Calculated properties

PBE+D3(BJ) predicts that an atomically thin sheet of VS$_{2}$ (two monolayers stacked with a 180° twist, sulfur above vanadium) has a magnetization M of 0.29 μB/atom. DFT-PBEsol gives BaSrTiSnO$_{6}$ [P4mm] (1/1 superlattice) (remark: doubtful) a directional harmonic mean hole mass ⟨1/m$_{h}$*⟩⁻¹ of 1.131 mₑ. DFT-PBE gives Y$_{2}$Al$_{2}$SiGe [Amm2] (1/1 superlattice) a volume per atom of 20.1 Å^3/atom. DFT-PBE gives GaN [P6$_{3}$/mmc] a volume per atom of 11.7 Å^3/atom. In the lab, GaN (P63mc) shows a volume of 11.52 Å³/atom (diffraction). MACE-MPA-0 (machine-learned potential) gives ordered PtGe$_{0.5}$Si$_{0.5}$ [Pmc2$_{1}$] a VRH shear modulus G of 52.49 GPa, an E$_{Hill}$ of 142.5 GPa, a maximum zone-centre phonon frequency ω$_{max}$ of the modelled cell of 357.6 cm⁻¹, a polycrystalline Poisson's ratio ν (Hill average) of 0.357, a longitudinal wave velocity of the polycrystalline aggregate of 4.303 km/s and a speed of sound (shear waves, polycrystal) of 2.028 km/s. PET-MAD-S 1.6 (machine-learned potential) gives cubic perovskite CsGeBr$_{3}$ a volume per atom of 34.0 Å^3/atom. PBE+D3(BJ) predicts that an atomically thin sheet of VSSe (parallel-stacked bilayer, Se on top of Se) has a DOS near E$_{F}$ (about ±0.2 eV) of 0.621 states/eV per atom, a spin polarization near E$_{F}$ of -1.00 % and a largest on-site spin moment of 0.513 μB. DFT-PBEsol predicts that B1 CsCl has a mean electronic dielectric constant ε$_{∞}$ of 2.501, a mean long-wavelength refractive index of 1.581 and a n$_{e}$ − n$_{o}$ of 0.000. In the lab, it shows a refractive index of 1.534 (rock-salt, at 589 nm, high-temperature phase). In the lab, CsCl (phase not stated) shows an electronic permittivity of 2.6 (square of refractive index, labelled sodium D line). PET-MAD-S 1.6+D3(BJ) (machine-learned potential) predicts that an atomically thin sheet of Bi$_{2}$Te$_{2}$S (parallel-stacked bilayer, Te on top of Te) has an adhesion energy between the two layers of 0.185 J/m^2. DFT-PBEsol predicts that Fe$_{4}$PdPtNi$_{2}$ [P4/mmm] (2/2 superlattice) has a DOS near E$_{F}$ (about ±0.4 eV) of 0.763 states/eV per atom, a spin polarization near E$_{F}$ of -36.70 % and a largest on-site spin moment of 2.792 μB. r2SCAN+rVV10 gives an atomically thin sheet of ZrSSe (two monolayers stacked with a 180° twist, sulfur above selenium) (remark: doubtful) an ionization potential of 6.27 eV. DFT (LDA) gives an atomically thin sheet of C (parallel-stacked bilayer, C on top of C) an adhesion energy between the two layers of 0.392 J/m^2. DFT (LDA) predicts that an atomically thin sheet of ScBiSe$_{2}$Te (bilayer, twist angle 180°, Te above subsurface Se) (remark: doubtful) has an ionization potential of 4.10 eV. DFT (LDA) predicts that antiperovskite Mn$_{3}$GaC has a volume per atom of 10.4 Å^3/atom. In the lab, it shows a volume of 11.83 Å³/atom (diffraction). DFT-PBE predicts that α-ThSi2-type LaGe$_{2}$ has a volume per atom of 24.4 Å^3/atom. rev-vdW-DF2 gives an atomically thin sheet of WSe$_{2}$ (two monolayers stacked with a 180° twist, selenium above tungsten) an ionization potential of 5.25 eV. WC predicts that HfTiGe$_{2}$Si$_{2}$ [P2] (2/2 superlattice) has a DOS near E$_{F}$ (about ±0.4 eV) of 0.345 states/eV per atom. DFT-PBE gives Pd2AgSn [Fm-3m] a DOS near E$_{F}$ (about ±0.4 eV) of 0.383 states/eV per atom. RPBE gives HfTaZr$_{2}$Nb$_{2}$N$_{6}$ [P3m1] (1/1 superlattice) (remark: doubtful: it includes the strain energy of another functional's geometry) an enthalpy of formation of -1.15 eV per atom. DFT (LDA) predicts that SnGeS$_{2}$Se$_{2}$ [P3m1] (1/1 superlattice) has an enthalpy of formation of -0.37 eV per atom. DFT-PBEsol predicts that MgZnSi$_{2}$N$_{4}$ [P3m1] (2/2 superlattice) has a calculated energy band gap of 0.60 eV. PBE+D3(BJ) gives a sheet of Bi2SeTe2 (two layers, parallel, Te over Te) (remark: doubtful) an ionization potential of 5.60 eV. PBE+D3(BJ) predicts that an atomically thin sheet of Y$_{2}$Te$_{2}$Se (double layer, interlayer rotation 180°, Te–Te eclipsed across the interface) has an electron affinity of 5.02 eV. DFT-PBEsol predicts that CaBi$_{2}$ [Cmcm] has an enthalpy of formation of -0.59 eV per atom.